DFT results

1. magnesium titanium trioxide (R3m): PET-OMat-S (machine-learned potential) cell volume per atom 12.1 A^3/atom; vs measured: MgTiO3 (R-3): volume 10.25 Å³/atom (diffraction)